First-principles data

- UAu2 [Cmmm]: PBEsol+SOC average DOS within approximately ±0.4 eV of the Fermi level 1.534 states/eV per atom, highest spin moment of any atom 2.206 μ_B, highest atom-resolved orbital moment m_L in absolute value 1.450 μ_B [experiment: UAu2 (P6/mmm): ordered moment 1 μB (for U, 2 K, magnetometry and neutron diffraction)]
- Ir3Co4Rh [P4mm], at 4.5 GPa: PBEsol average DOS within approximately ±0.2 eV of the Fermi level 1.251 states/eV per atom, spin polarization near the Fermi level -13.15 %, highest spin moment of any atom 1.637 μ_B
- ScAl2B5N8 [P3m1]: r²SCAN+D3(BJ)-ATM heat of formation -0.50 eV atom⁻¹
- CoPd2RuGe8 [C2]: r²SCAN average DOS within approximately ±0.4 eV of the Fermi level 0.316 states/eV per atom